Simulation summary

Li2V7Si4S16 in No. 1 by r²SCAN+rVV10 (remark: the magnetic order is undecided) => magnetic energy difference ΔE = E_other − EFM (lowest-energy other order) -30 meV per magnetic atom
La2Pt(101) slab in No. 62 by DFT-r2SCAN => surface energy σ 0.37 J/m2
Tm2Pt in No. 62 by DFT-r2SCAN => heat of formation -1.11 eV/atom
Ti3Ru6AlGe2(010) slab in No. 71 by DFT-r2SCAN => surface energy σ 2.32 J/m2
ErNi2B2 in No. 15 by DFT-r2SCAN (remark: 4f moments left out) => magnetization M 0.00 Bohr magnetons per atom
CsSi in C2/c by DFT-HSE06 => computed smallest direct gap 2.12 eV, bandgap calculated with spin–orbit coupling (SOC) 2.12 eV
Pr2Os2I in P63/mmc, (0001) surface by r²SCAN+rVV10 => surface energy σ 0.54 J/m2
LiAg3Ta4O12 in No. 161 by DFT-r2SCAN => volume per atom 11.9 A^3/atom
Y6Al11GeN18 in No. 1 by r²SCANh => heat of formation -1.53 eV/atom
CsBi3O5 in No. 14 by DFT-r2SCAN => volume per atom 20.6 A^3/atom
MgZn2Cl6 in No. 24 by r²SCAN+rVV10 => volume per atom 24.9 A^3/atom
TlIn5GaO9F3 in No. 1 by r²SCAN+rVV10 => heat of formation -1.98 eV/atom
HgGeTeO6 in No. 149 by the study of doping limits (r²SCAN+rVV10, against HSE06's band edges) => Fermi-level limit for hole doping, measured upward from the top of the valence band 1.56 eV, E_CBM − E_pin for n-type doping -0.82 eV
FeVO4 in No. 63 by DFT-HSE06 => volume per atom 11.9 A^3/atom; vs expt.: volume 11.86 Å³/atom (diffraction)
Sc3Hf3Hg2PbB8N in No. 156 by DFT-r2SCAN => density ρ 9.71 g/cm³, E_compound − E_competing phases 81 meV/atom, cohesive energy (E_coh) 5.87 eV/atom, density of states at the Fermi energy 0.19 per eV per atom
SrLaAsTe in R3m, (11-20) surface by RPBE (remark: relaxed again to a volume 10% larger than its try's) => Ead of H using RPBE 0.60 eV
skutterudite Sn3Ir2Te3(3-1-24) slab by r²SCAN+rVV10 => surface energy σ 1.17 J/m2
Ag2MgSn3Se2S6 in No. 166 by DFT-r2SCAN => shear modulus of elasticity 25 GPa, Young's modulus E 67 GPa
LaLuO3 in Pnma by DFT-r2SCAN => computed electronic band gap 4.70 eV; vs expt.: optical gap 5.6 eV (perovskite)
V5O9 in No. 2 by DFT-r2SCAN => volume per atom 10.7 A^3/atom; vs expt.: volume 10.09 Å³/atom (diffraction)
Li2AgI3 in No. 12 by r²SCAN+rVV10 => volume per atom 27.2 A^3/atom
Cs2CrO4 in No. 36 by DFT-r2SCAN => computed smallest direct gap 3.46 eV, bandgap calculated with spin–orbit coupling (SOC) 3.41 eV
orthorhombic Bi2SiO5 in No. 36 by DD-r²SCANH with spin-orbit coupling => computed electronic band gap 4.48 eV
Tl2Ta4O11 in No. 15 by DFT-HSE06 => heat of formation -2.56 eV/atom
La3Bi2Ga3O12 in I41/acd by DFT-r2SCAN => heat of formation -2.43 eV/atom
VSe2(120) slab in No. 58 by r²SCAN+rVV10 => work function Φ 5.23 eV; vs expt.: VSe2 (P-3m1): work function 5 eV (film, 1 layer, 300 K, synchrotron photoemission)
SrAl2C2 in No. 70 by DFT-r2SCAN => heat of formation -0.24 eV/atom
Al16O23 in C2 by r²SCAN+rVV10 => magnetization M 0.00 Bohr magnetons per atom
AcCuSb2 in No. 139 by r²SCAN+rVV10 => magnetization M 0.00 Bohr magnetons per atom
Ga2SeS in No. 150 by DFT-HSE06 => computed electronic band gap 2.26 eV
ZnMoN2 in P63/mmc by DFT-HSE06 => computed electronic band gap 0.98 eV
V2WO8 in No. 164 by r²SCAN+U => density ρ 4.38 g/cm³, E_compound − E_competing phases 45 meV/atom